formula; space group; functional; result; measured
Hf4ZrN4; I4/m; r2SCAN; calculated electronic band gap 0.0 eV; -
Be8Sn8BiAs12P3; C2; G0W0 with spin-orbit coupling; calculated electronic band gap 1.1 eV; -
La2NiMnO6; P21/c; r2SCAN+U; "calculated lowest direct bandgap 2.36 eV; bandgap calculated with spin–orbit coupling (SOC) 1.78 eV"; optical gap 1.42 eV (assuming direct allowed transitions, at an unstated temperature, from a Tauc plot of absorption, on a polycrystal)
Mn3Co4Al; I4/mmm; r2SCAN; enthalpy of formation -0.2 eV/atom; -